We ran r2SCAN+D3(BJ) on a neutral Ti vacancy in Mg2TiRh4In in P4/mmm (32-atom cell) and found that its electronic DOS in a window of about ±0.4 eV centered on the Fermi energy is 0.375 states/eV per atom.
We ran SevenNet-l3i5 (machine-learned potential) on the neutral V_{Ta} defect (site 2 of 3) in C6 Nb2 Ta3 Ti1 in No. 1 (24-atom supercell, elemental reference states) and found that its E_f is 4.66 eV.
When the (11-20) surface of V2Ru3Ge2 in R3m (8.3 Å film) is calculated with HISS (remark: doubtful), the electron affinity (EA) is 4.33 eV.
We ran r2SCAN+SOC on the neutral Cu_{i} defect in Au1 Cu5 Sn4 in No. 1 (30-atom supercell, elemental reference states) (remark: doubtful: it includes the strain energy of another functional's geometry) and found that its E_f is 0.07 eV.
We ran DFT (PBEsol) on Al1 Co2 Ge1 in No. 123 and found that its electronic DOS in a window of about ±0.4 eV centered on the Fermi energy is 0.568 states/eV per atom.
We ran rMS-RPBEl on the (11-20) face of Ag1 Cu1 in No. 166 (6.9 Å thick) (remark: doubtful: it includes the strain energy of another functional's geometry) and found that its E_surf is 1.07 J/m2.
When NaLiAg4Cl6 in Cmmm is calculated with DD-r2SCANH, the theoretical E_gap is 3.69 eV.
We ran DFT (r2SCAN) on the neutral V_{Sn} defect (next to 3 Ge and 1 Sn) in Ge1 Si1 Sn2 in No. 8 (24-atom supercell, elemental reference states) and found that its E_f is 2.51 eV.
We ran DFT (r2SCAN) on the Sb_{Ge} defect in Be1 Ge1 Hg1 Se4 in No. 82 (site fraction 1/5) and found that its substitution energy E_sub is 1.27 eV.
We ran DFT (r2SCAN) on the Si_{Sn} defect (site 2 of 2) in Ag1 Sb5 Sn4 in No. 139 (site fraction 1/20) (remark: doubtful: the cells may differ in a second way, such as a distortion that only some of them made, so their differences needn't come from the stated change) and found that its a is 4.305 angstrom, its c is 29.94 angstrom and its relative change in volume per atom is -0.341 %.
We ran MACE-MPA-0 (machine-learned potential) on Cu2 S1 Se2 Si1 in No. 36 and found that its lowest optical phonon frequency at Γ (imaginary shown as negative) is 49.67 cm⁻¹.
When the Sc_{W} defect (5-fold site) in alpha-La2W2O9 (site fraction 1/4) is calculated with DFT (PBEsol), the cell spin magnetic moment is 3 μB and the highest spin magnetic moment among all atomic sites is 0.541 μB.
When Nb3 Ta1 Zn4 in No. 107 is calculated with DFT (r2SCAN), the ρ is 8.987 g cm⁻³, the mean nearest-neighbour (NN) spacing is 2.758 angstrom, the a is 4.838 angstrom, the c is 11.39 angstrom, the Ta–neighbour distance averaged over the 10 closest atoms is 2.807 angstrom and the Nb–neighbour distance averaged over the 10 closest atoms is 2.812 angstrom.
We ran HSEsol on the neutral V_{W} defect (next to 2 S and 4 Se) in S1 Se1 W1 in No. 6 (cell size N_atoms = 24) and found that its theoretical width of the largest electronic gap close to EF is 0.294 eV and its theoretical ε(lowest unoccupied) − ε(highest occupied) is 0.294 eV. When S1 Se1 W1 (P3m1) is measured, the optical gap is 1.84 eV (film, 1 layer, photoluminescence band centre).
We ran RS-DDH on NaScP2S6 in Fdd2 and found that its theoretical width of the largest electronic gap close to EF is 4.396 eV and its theoretical ε(lowest unoccupied) − ε(highest occupied) is 4.396 eV.
We ran DFT (r2SCAN) on the (100) face of Br2 Cl4 Os1 Rb2 in No. 139 (10.7 Å thick) and found that its mean nearest-neighbour (NN) spacing is 2.628 angstrom, its slab thickness between the outermost nuclei is 10.49 angstrom and its minimum distance between any two atoms is 2.322 angstrom.
We ran DFT (r2SCAN) on O6 Pb2 Ti1 Zr1 in No. 160 and found that its a is 5.735 angstrom and its c is 14.24 angstrom.
We ran vdW-DF2 on the (010) face of La3 Ni1 Pt2 Sn2 Zn1 in No. 38 (12.9 Å thick) and found that its work function φ is 3.18 eV.
When the Ge_{Si} defect (next to 4 Pt, 3 Si and 3 Ti) in Pt1 Si2 Ti1 in No. 31 (site fraction 1/16) is calculated with DFT (r2SCAN), the a is 3.996 angstrom, the cell length b is 5.671 angstrom, the c is 5.103 angstrom, the doped-site bond distance d_avg, averaged over the 10 nearest neighbours is 2.667 angstrom and the relative change in volume per atom is 0.671 %.
When a neutral As vacancy in Ti6AuAs2 in P31m (27-atom cell, from the pure elements) is calculated with DFT (r2SCAN), the E_f is 4.79 eV.
We ran hybrid DFT (HSE06) on the K_{Ba} defect (next to 4 Cl and 2 Si) in Ba4 Cl4 Si1 in No. 12 (site fraction 1/12) (remark: doubtful: it includes the strain energy of another functional's geometry) and found that its substitution energy E_sub is 1.27 eV.
When Li3PSe4 in Pmn21 is calculated with DFT (PBEsol), the K0 is 27 GPa.
When the Sn_{Nb} defect (site 2 of 4) in Ir1 Nb6 W1 in No. 38 (Sn doping level: 16.7%) is calculated with AM05, the electronic DOS in a window of about ±0.4 eV centered on the Fermi energy is 0.775 states/eV per atom.
We ran GAM on the (100) surface of Cs2NbSeCl5 in I4mm (14.6 Å film) and found that its E_surf is 0.10 J/m2.
When the P_{B} defect (site 1 of 2) in B6 Cr1 Ta2 in No. 191 (site fraction 1/24) is calculated with hybrid DFT (HSE06), the electronic DOS in a window of about ±0.4 eV centered on the Fermi energy is 0.234 states/eV per atom, the spin polarisation of the electronic states near the Fermi level is 1.45 %, the cell spin magnetic moment is 10.3 μB and the highest spin magnetic moment among all atomic sites is 2.824 μB.
We ran hybrid DFT (HSE06) on the (100) face of Co1 Mn2 Ni1 in No. 119 (5.2 Å thick) (remark: doubtful: it includes the strain energy of another functional's geometry) and found that its E_surf is 1.69 J/m2.
When the (001) face of Al5 P1 Ru6 in No. 71 (12.5 Å thick) is calculated with HSE12s, the electronic DOS in a window of about ±0.2 eV centered on the Fermi energy is 0.437 states/eV per atom.
We ran DFT (PBEsol) on the (100) face of Br3 K1 Sn1 in No. 63 (6.4 Å thick) and found that its E_surf is 0.21 J/m2.
When Ag1 Cl6 In1 K1 in No. 5 is calculated with DFT-LDA, the theoretical E_gap is 0.00 eV.
When the (100) surface of CaLa2Ni2 in Cmmm (8.3 Å film) is calculated with DFT (r2SCAN), the theoretical E_gap is 0.00 eV.
When In substituting for Cd (site 1 of 2) in MgCd2Sn3O6 in P1 (1 in 4) is calculated with PBEsol+D3(BJ) (remark: doubtful: it includes the strain energy of another functional's geometry), the substitution energy E_sub is 0.43 eV.
When the neutral Ti_{Nb} defect (site 3 of 3) in C2 Nb3 Sn2 Ti1 in No. 156 (cell size N_atoms = 32) is calculated with hybrid DFT (HSE06), the electronic DOS in a window of about ±0.4 eV centered on the Fermi energy is 0.404 states/eV per atom.